DFT results

| Compound | Space group | System | Method | Remark | Highest phonon wavenumber at q = 0 (without LO–TO splitting) [1/cm] | observed |
|---|---|---|---|---|---|---|
| L12 InAg3 | - | +0.5% isotropic strain within the (110) plane | SevenNet-l3i5 (machine-learned potential) | without LO-TO splitting | 126 | - |
| Au2K3Rb3O2 | P-4m2, tetragonal | - | GGA-PBE | without LO-TO splitting | 274 | - |
| Ga5InAs6 | P3m1, trigonal | -3% strain along [0001], no Poisson relaxation | MACE-MPA-0+D3(BJ) (machine-learned potential) | without LO-TO splitting | 272 | - |
| In3SbP2 | Cc, monoclinic | - | MACE-MPA-0+D3(BJ) (machine-learned potential) | without LO-TO splitting | 325 | In3SbP2 (alloy, F-43m): highest zone-centre phonon = 295 cm⁻¹ (film, room-temperature Raman scattering) |
| α-Sn | Fd-3m, cubic | under uniaxial strain of +0.8% in the [001] direction | PET-OMAD-S (machine-learned potential) | without LO-TO splitting | 184 | Sn (alpha-Sn, diamond structure, Fd-3m): highest zone-centre phonon = 197 cm⁻¹ (film, Raman spectroscopy) |
| InB5N6 | P-62m | - | PET-OMAD-S+D3(BJ) (machine-learned potential) | without LO-TO splitting | 1525 | - |
| FeAlLa2O6 | P4/mmm, tetragonal | - | PET-OMat-S (machine-learned potential) | without LO-TO splitting | 680 | - |
| ZnBe3O4 | Amm2, orthorhombic | under uniaxial strain of +2.25% in the [010] direction | MACE-MPA-0 (machine-learned potential) | without LO-TO splitting | 866 | - |